Formula & Symmetry & System & Theory & Remark & Result & observed \\
\hline
Al2 Ba1 O6 Zr1 & P2$_{1}$/c, #14 & biaxially strained by -1.2% in the (001) plane & MACE-MPA-0 (machine-learned potential) & - & volume per atom 14.1 Å³/atom & - \\
Fe1 Ga1 Mn2 & P4/mmm, #123 & - & PBEsol & - & net spin moment 1.40 Bohr magnetons per atom & Fe1 Ga1 Mn2 (tetragonal Heusler (D0_22-type), I4/mmm): saturation moment per atom = 0.1775 μB (5 K, magnetometry) \\
WSi8 & I4/mmm & - & SG4 & - & heat of formation 0.14 eV/atom & - \\
W2V2S5Te3 & Pm & -2.25% biaxial strain in the (100) plane & r2SCAN+D3(BJ) & - & D(E) averaged from about 0.4 eV below to about 0.4 eV above E$_{F}$ 0.507 states/eV per atom; strain energy E$_{s}$ 7.355 meV per atom; mean biaxial stress (tension positive) -2.592 GPa & - \\
As1 In4 P2 Sb1 & Pmm2, #25 & - & PET-OMat-S (machine-learned potential) & - & Voigt–Reuss–Hill shear modulus 25.65 GPa; VRH Young's modulus 65.36 GPa; Poisson's ratio ν$_{H}$ in the Hill approximation 0.274; H$_{V}$ (empirical estimate) 3.874 GPa; v$_{L}$ (polycrystal) 4.045 km/s; polycrystalline transverse sound velocity 2.257 km/s & - \\
Cu3 Mn2 Zr1 & P4/mmm, #123 & - & PBEsol+DMFT & - & largest paramagnetic-state d-shell local moment at long times 3.484 Bohr magnetons; maximum instantaneous local moment of a d shell 3.633 Bohr magnetons & - \\
Ta6 W1 & C2/m, #12 & biaxially strained by +4.5% in the (010) plane & EAM (force field) & - & volume per atom 18.2 Å³/atom & - \\
Nb2TaMo6 & C2/m & -1.5% uniaxial strain along [100] & AM05 & - & D(E) averaged from about 0.2 eV below to about 0.2 eV above E$_{F}$ 0.503 states/eV per atom & - \\
ordered SnS$_{1.5}$Se$_{0.5}$ & C2/m, #12 & biaxially strained by -1% in the (001) plane & r2SCAN+D3(BJ) & - & a 15.98 angstrom; b-axis length 3.667 angstrom; unit-cell parameter c 12.46 angstrom; density ρ 4.780 g/cm3; ⟨d$_{NN}$⟩ 2.576 angstrom; minimum distance from Sn to its nearest neighbors 2.549 angstrom & - \\
tetragonal MnRh$_{2}$Sb & - & - & PBEsol & doubtful & E$_{MAE}$ (easy axis > 0) -0.152 meV per atom & - \\
Na1 S2 Ti1 & P$\bar{3}$m1, #164 & - & r2SCAN & - & bulk modulus B$_{0}$ 67 GPa & - \\
Cr2 P1 Pt1 W1 & P4/mmm, #123 & - & HSE06 & doubtful & heat of formation 0.55 eV/atom & - \\
Co3 Mn4 Pt1 & P4/mmm, #123 & - & PET-OMat-S (machine-learned potential) & - & volume per atom 12.5 Å³/atom & - \\
Ag1 Cu6 Ni1 & P2/m, #10 & P = 7.5 GPa & r2SCAN & - & longest Cu bond length in the first coordination shell 2.636 angstrom; volumetric change -4.168 % & - \\
As1 Ta1 & Fm$\bar{3}$m, #225 & - & HSE06 & - & elastic stiffness constant C$_{44}$ 22.40 GPa; Poisson's ratio ν$_{H}$ in the Hill approximation 0.343 & - \\
Cr1 Ni6 Y1 & P4/mmm, #123 & - & PBEsol & without LO-TO splitting & top zone-centre optical mode 289 cm^-1 & - \\
Bi1 K1 Sn1 & P6$_{3}$mc, #186 & - & PBEsol & - & volume per atom 37.8 Å³/atom & - \\
Cu1 Li1 Se1 & P6$_{3}$/mmc, #194 & - & vdW-DF3-opt2 & - & bulk modulus B$_{0}$ 51 GPa & - \\
Fe1 O6 Sr2 Ta1 & P4/mmm, #123 & biaxially strained by +1% in the (001) plane & v2-sregTM & - & D(E) averaged from about 0.2 eV below to about 0.2 eV above E$_{F}$ 0.231 states/eV per atom; degree of spin polarisation around E$_{F}$ -49.94 %; maximum site-projected spin moment 3.681 Bohr magnetons & - \\
Al1 V2 & I4/mmm, #139 & - & r2SCAN & without LO-TO splitting & top zone-centre optical mode 356 cm^-1 & - \\
La1 Ru1 Si2 & Cmcm, #63 & - & vdW-DF2 & - & D(E) averaged from about 0.2 eV below to about 0.2 eV above E$_{F}$ 0.717 states/eV per atom & - \\
CsKIn2O2 & Cm & - & HSE06 & - & calculated bandgap 1.27 eV & - \\
In4B2P5Sb & P3m1 & - & M06-SX & - & calculated bandgap 0.00 eV & - \\
Al2 Fe6 O1 & Fm$\bar{3}$m, #225 & ferromagnetic alignment & PBEsol & doubtful & degree of spin polarisation around E$_{F}$ -32.05 % & - \\